Simulation summary

* ordered Zr0.5Ti0.5Se2, 2D sheet, both in-plane lattice constants changed by +1.6%: r²SCAN (remark: without LO-TO splitting) highest phonon wavenumber at q = 0 (without LO–TO splitting) 276 cm^-1
* Co8 Rh1 Ru1 [P3m1], uniaxial [11-20] strain of -1%: PBE electronic DOS in a window of about ±0.2 eV centered on the Fermi energy 1.030 states/eV per atom, spin polarisation of the electronic states near the Fermi level -37.01 %, largest atomic spin magnetic moment 1.736 μ_B, total energy per atom referenced to zero strain 1.209 meV/atom, σ (uniaxial, tension positive) -3.132 GPa
* N1 P1 Y2 [P4/mmm]: optB88-vdW elastic constant C44 70.95 GPa, Poisson's ratio (Voigt–Reuss–Hill average) 0.199, polycrystalline longitudinal sound velocity 6.702 km s⁻¹, polycrystalline shear wave velocity 4.106 km s⁻¹, Debye temperature from elastic wave velocities 505.9 K
* nickel(II) chromate (NiCrO4) [Cmcm], uniaxial [100] strain of +0.5%: PBE largest atomic spin magnetic moment 1.484 μ_B
* AlCl3 [C2/m], +2% biaxial strain in the (001) plane: PBE+D3(BJ) first-shell Cl bond distance (max.) 2.345 angstrom, ε_⊥ (normal to the (001) plane) -0.531 %
* Au3 Pd1 [Pmmn], lattice parameters set to Au3In values: PBEsol electronic DOS in a window of about ±0.2 eV centered on the Fermi energy 0.339 states/eV per atom
* w-aluminium nitride: PBE hole effective mass m_h* harmonically averaged over directions 0.651 m_0
* red copper oxide (Cu2O) [Fm-3m]: r²SCAN electronic DOS in a window of about ±0.2 eV centered on the Fermi energy 0.774 states/eV per atom, average band velocity magnitude at E_F 1.260 10⁵ m/s
* BaSrTi2O6 [Cm], -2% biaxial strain in the (001) plane: PBEsol cell parameter a 5.467 angstrom, unit-cell edge length b 5.458 angstrom, c-axis length 8.095 angstrom, ρ_calc 5.729 g/cm³, average distance from each atom to its closest neighbor 2.050 angstrom, shortest center-to-vertex distance in the Sr coordination polyhedron 2.656 angstrom
* Cr1 Ni5 O8 [R-3m]: r²SCAN magnetization M 0.91 μ_B/atom
* Ge1 Ni1 Pt1 Si1 [Pmc2_1]: PBEsol cell parameter a 3.516 angstrom, unit-cell edge length b 5.894 angstrom, c-axis length 5.414 angstrom, ρ_calc 10.49 g/cm³, average distance from each atom to its closest neighbor 2.342 angstrom
* Al1 Ga1 O4 Zn1 [Imma], (001) plane strained biaxially by +2.4%: PBE computed band gap 3.12 eV
* sodium tellurate(IV) (Na2TeO3) [Pma2], uniaxial [100] strain of -0.75%: RPBE (remark: doubtful: it includes the strain energy of another functional's geometry) total energy per atom referenced to zero strain 2.722 meV/atom
* Ag1 Al1 Ti1 [P3m1]: MACE-MPA-0 (machine-learned potential) formation energy per atom -0.05 eV per atom
* lead zirconate titanate 50/50 (Pb2ZrTiO6) [P4/mmm]: revPBE (remark: doubtful) effective mass of electrons 0.79 m_0
* Cl6 Li1 Lu1 Rb2 [R-3m], lattice parameters set to Cs2LiLuCl6 values: r²SCAN (remark: doubtful: the result may have an error that comes from the set-up or the analysis) effective mass of electrons 0.80 m_0
* ordered Sn0.75Si0.25 [P3m1]: LAK formation energy per atom 0.17 eV per atom
* ordered W5Ge0.5Si2.5 [Fmm2]: PBEsol formation energy per atom -0.17 eV per atom
* ordered In0.2Al0.8N [R-3m], (0001) plane strained biaxially by -1.5%: PBEsol lowest optical-branch frequency at the BZ center (negative for an imaginary mode) 119.6 cm^-1, mean clamped-ion dielectric constant 5.896, mean long-wavelength refractive index 2.428, double refraction (n_e − n_o) 0.088; vs expt.: In0.2Al0.8N (alloy, P63mc): electronic permittivity 4.57 (film, in the basal plane, 300 K, spectroscopic ellipsometry), size of the birefringence 0.068 (film, at 413 nm, optically positive, spectroscopic ellipsometry)
* Co1 Ir1 Ru1 W1 [Pmmm]: PBEsol electronic DOS in a window of about ±0.2 eV centered on the Fermi energy 0.527 states/eV per atom, average band velocity magnitude at E_F 4.689 10⁵ m/s
* WC-type niobium(III) nitride [P-6m2], uniaxial [0001] strain of +1%: MACE-MPA-0 (machine-learned potential) (remark: without LO-TO splitting) highest phonon wavenumber at q = 0 (without LO–TO splitting) 539 cm^-1
* Cd2 Mg1 O4 Zn1 [Pm], (100) plane strained biaxially by +1.6%: revTPSS hole effective mass m_h* harmonically averaged over directions 0.369 m_0
* Al6 Cu3 Pt1 [Pm], uniaxial [001] strain of +1%: PET-MAD-S 1.6 (machine-learned potential) cell volume per atom 15.1 Å³ per atom
* alpha-manganous sulfate, (100) plane strained biaxially by +1.5%: PET-OMat-S+D3(BJ) (machine-learned potential) total energy per atom referenced to zero strain 1.559 meV/atom, average in-plane normal stress (+ tensile, − compressive) 1.362 GPa
* ferroelectric sodium nitrite, uniaxial [010] strain of -0.8%: PBEsol cell parameter a 3.589 angstrom, unit-cell edge length b 5.377 angstrom, c-axis length 5.532 angstrom, ρ_calc 2.146 g/cm³, average distance from each atom to its closest neighbor 1.564 angstrom, shortest center-to-vertex distance in the N coordination polyhedron 1.262 angstrom; vs expt.: NaNO2 (Imm2): a = 3.502, b = 5.379, c = 5.521 Å (30 K, diffraction, on the paper's own axes); unstrained NaNO2 (β, Imm2): density 2.168 g/cm³ (298 K)
* Mo2GeSi3 [Amm2]: SevenNet-0 (machine-learned potential) bulk modulus K 194 GPa
* InGa5As6 [R3]: GFN1-xTB (tight binding) cell volume per atom 24.2 Å³ per atom
* O6 Pb1 Sr1 Ti2 [I-42m]: mBJ computed lowest direct bandgap 2.695 eV
* H4 Mg1 Sr1 [Cmc2_1]: PBE ε_s 13.2
* cubic Laves phase MgCu2: vdW-DF (remark: without LO-TO splitting) highest phonon wavenumber at q = 0 (without LO–TO splitting) 290 cm^-1
* tungsten diarsenide (WAs2) [C2/m]: PBE cell volume per atom 17.3 Å³ per atom
* N7 Nb2 Ta2 V3 [C2/m], (001) plane strained biaxially by +1.2%: r²SCAN electronic DOS in a window of about ±0.4 eV centered on the Fermi energy 0.537 states/eV per atom, total energy per atom referenced to zero strain 3.217 meV/atom, average in-plane normal stress (+ tensile, − compressive) 4.309 GPa